Simulation summary

Crystal & Space group & Case & Method & Remark & Top optical phonon [cm⁻¹] & experimental value \\
\hline
NiBe & Pm-3m & - & r2SCAN meta-GGA & without LO-TO splitting & 506 & - \\
Cu3AgO2 & R-3m & at 8 GPa & DFT (PBEsol) & without LO-TO splitting & 676 & - \\
beta-gallium selenide & - & at 1 GPa & DFT-LDA & without LO-TO splitting & 322 & GaSe (hexagonal layered (beta), P63/mmc) at ambient pressure: highest zone-centre phonon 306.4 cm⁻¹ (single crystal, Raman scattering) \\
Ni2Co3Si10 & C2/m & - & PET-OMat-S (machine-learned potential) & without LO-TO splitting & 381 & - \\
NbTaC2 & P-6m2 & -2.4% biaxial strain in the (0001) plane, other dimensions held & PET-OMat-S (machine-learned potential) & without LO-TO splitting & 686 & - \\
spinel Y2CdS4 & Fd-3m & +1% biaxial strain in the (001) plane, other dimensions held & r2SCAN meta-GGA & without LO-TO splitting & 326 & - \\
NiPtGeSi & Pmc21 & - & MACE-MPA-0 (machine-learned potential) & without LO-TO splitting & 357 & - \\
Hg4Ni & Im-3m & - & DFT-LDA & without LO-TO splitting & 234 & - \\
β-InSe & P63/mmc & -4.5% biaxial strain in the (0001) plane & r2SCAN+D3(BJ)-ATM & without LO-TO splitting & 246 & unstrained InSe (P63/mmc): highest zone-centre phonon 227 cm⁻¹ (micro-Raman at room temperature) \\
SnCuAl2 & P4mm & - & PET-MAD-S 1.6 (machine-learned potential) & without LO-TO splitting & 288 & - \\
NaCl-type indium arsenide & - & - & PET-OMAD-S (machine-learned potential) & without LO-TO splitting & 125 & InAs (F-43m): highest zone-centre phonon 217 cm⁻¹ (at room temperature, by Raman scattering) \\
akimotoite (magnesium metasilicate) & R-3 & -1% uniaxial strain along [0001] & DFT (PBEsol) & without LO-TO splitting & 781 & unstrained MgSiO3 (R-3): highest zone-centre phonon 802 cm⁻¹ (powder, 293 K, Raman spectroscopy) \\